First-principles data

crystal	symmetry	case	method	volume per atom [Å³/atom]	expt.
HfSi2N4	P21/m	-	DFT-PBEsol	12.2	-
silicon carbide	Pmma, #51	-	DFT-PBE	10.8	SiC (R3m): volume 10.33 Å³/atom (diffraction)
Na₂SeO	P-6m2, #187	-	DFT-PBE	19.8	-
ordered PbHf₀.₅Ti₀.₅S₃	Pmm2, #25	-	DFT-PBE	26.0	-
CuCr2Se4	Fd-3m	+1.6% uniaxial strain along [001]	DFT-PBEsol	19.2	unstrained CuCr2Se4 (Fd-3m): volume 19.72 Å³/atom (293 K, diffraction)
TiPtS₂Se₂	P2/m, #10	-	optB88-vdW	21.4	-
LaGe₃	Pm-3m, #221	-	DFT-r2SCAN	21.9	-
SiO2	Pccn	+0.8% biaxial strain in the (100) plane	DFT-PBEsol	13.9	unstrained SiO2 (P3221): volume 12.57 Å³/atom (diffraction)
zinc-blende gallium phosphide	F-43m, #216	-	PET-MAD-S 1.6+D3(BJ) (machine-learned potential)	19.9	volume 20.24 Å³/atom (diffraction)
ordered W₀.₇₅Mo₀.₂₅Si₂	P2/m, #10	(010)-plane biaxial strain: -2.4%	MACE-MPA-0 (machine-learned potential)	13.0	-
PBr3	P63	+1% biaxial strain in the (0001) plane	PET-OMat-S+D3(BJ) (machine-learned potential)	33.5	-
L12 Pd3Sn	Pm-3m	-	PET-OMAD-S (machine-learned potential)	15.7	volume 15.61 Å³/atom (diffraction)